When CsGeO6Cl (space group P312) (+1.6% uniaxial strain along [11-20]) is calculated with optB88-vdW, the calculated energy band gap is 2.35 eV.
We ran r²SCAN+SOC on FeO (space group P63mc) (on the lattice of CoO) and found that its total magnetic moment per atom is 2.00 μB per atom.
When TaVTi2Se8 (space group P-1) (on the lattice of TaVSn2Se8) is calculated with r2SCAN, the electronic DOS in a window of about ±0.4 eV centered on the Fermi energy is 0.350 states/eV per atom, the spin polarisation near the Fermi level is 49.50 % and the maximum site-projected spin moment is 1.883 μ_B.
When AgGaSe2 (space group P-4m2) is calculated with r2SCAN, the calculated energy band gap is 0.29 eV. As measured, AgGaSe2 (I-42d) has a band gap of 1.8 eV (powder, optical band gap).
We ran PBEsol on vacancy-ordered double perovskite Cs2TeCl6 (space group Fm-3m) and found that its calculated energy band gap is 2.58 eV. In the lab, Cs2TeCl6 (Fm-3m) shows an optical gap of 3.15 eV (powder, 300 K, UV-vis absorption).
When La2Li3AlSn4 (space group P-4m2) (on the lattice of La2Ag3AlSn4) is calculated with LDA, the electronic DOS in a window of about ±0.2 eV centered on the Fermi energy is 0.139 states/eV per atom.
We ran r²SCAN+D3(BJ) on Ag2TeBr6 (space group R-3) (R3 order with 67% unlike pairs) and found that its a is 7.020 angstrom, its c-axis lattice parameter is 18.44 angstrom, its density is 5.207 g/cm3 and its nearest-neighbor distance averaged over all atoms is 2.750 angstrom.
We ran WC on Li3LaAs2 (space group P-3m1) and found that its strong-absorption edge at α = 10 × 10⁴ cm⁻¹ is 1.137 eV, its reflectivity R(λ = 589 nm) is 40.44 %, its n at 589 nm is 3.846, its extinction coefficient κ (λ = 589 nm) is 1.531, its n at 193 nm is 1.052 and its extinction coefficient κ (λ = 193 nm) is 2.200.
We ran r2SCAN on MgV2S4 (space group Fd-3m) and found that its electronic DOS in a window of about ±0.4 eV centered on the Fermi energy is 0.605 states/eV per atom, its spin polarisation near the Fermi level is 99.99 % and its maximum site-projected spin moment is 1.924 μ_B.
When CoZn (space group Pmmn) is calculated with HISS (remark: doubtful: it relaxed to a cell whose proportions differ from the given one's by over 8%; without LO-TO splitting), the highest-frequency Γ mode without LO–TO splitting is 239 cm^-1.
We ran r²SCAN+D3(BJ) on AgAuCl4 (space group C2/m) and found that its median optical transition energy E_med is 4.063 eV.
When ordered FeCo2Al0.5Ga0.5 (space group P4/nmm) is calculated with r2SCAN, the total magnetic moment per atom is 1.27 μB per atom.
When CBrN (space group Pmmn) (on the lattice of CIN) is calculated with HSE06+BSE, the lowest direct exciton binding energy is 3.137 eV, the lowest bright exciton energy is 3.458 eV and the index of refraction n at a wavelength of 589 nm accounting for electron-hole attraction is 1.669.
We ran rVV10 on C4H4TlI3N2 (space group P-1) (-1.5% uniaxial strain along [010]) (remark: doubtful) and found that its electron effective mass m* is 1.42 m₀.
When ZnTe (space group P6422) (-3% biaxial strain in the (10-10) plane, other dimensions held) is calculated with PBEsol, the reciprocal of the direction-averaged inverse hole effective mass is 0.135 m₀, the elastic strain energy is 23.23 meV/atom and the mean biaxial stress (tension positive) is -4.756 GPa. Experiment gives unstrained ZnTe (phase not stated) a hole mass of 0.6 m_e (300 K, zincblende and wurtzite not distinguished).
We ran PET-OMAD-S (machine-learned potential) on CdAl2B6 (space group P6/mmm) and found that its enthalpy of formation is 0.22 eV per atom.
When Gd2Rh3Al (space group R-3m) (at 5 GPa) is calculated with HSE06, the electronic DOS in a window of about ±0.2 eV centered on the Fermi energy is 0.300 states/eV per atom, the spin polarisation near the Fermi level is 18.60 % and the maximum site-projected spin moment is 7.115 μ_B.
When double perovskite Cs2NaYbCl6 is calculated with r2SCAN, the electron effective mass m* is 1.21 m₀.
We ran PET-OMat-S (machine-learned potential) on Sc3CoAg2 (space group P4/mmm) and found that its lowest zone-centre optic mode frequency (negative when imaginary) is 71.49 cm^-1.
When cubic perovskite BaNiO3 (space group Pm-3m) (on the lattice of SrNiO3) is calculated with PBEsol, the electronic DOS in a window of about ±0.2 eV centered on the Fermi energy is 0.961 states/eV per atom and the maximum site-projected spin moment is 0.611 μ_B.
When Si4AsN3O2 (space group P1) (P1 order with 46% unlike pairs) is calculated with HSE06, the volume per atom is 13.5 Å³ per atom.
When WPb3S4Se4 (space group R3m) is calculated with r2SCAN, the reflectivity R(λ = 589 nm) is 36.59 %, the n at 589 nm is 3.332, the extinction coefficient κ (λ = 589 nm) is 1.501, the n at 193 nm is 1.474, the extinction coefficient κ (λ = 193 nm) is 1.958 and the strong-absorption edge at α = 10 × 10⁴ cm⁻¹ is 0.833 eV.
We ran HSE06 on CaLuCuS3 (space group Cmcm) (on the lattice of CaScCuS3) and found that its calculated direct band gap is 2.434 eV.
We ran PBEsol on Ag2CuIn (space group P3m1) and found that its enthalpy of formation is 0.11 eV per atom.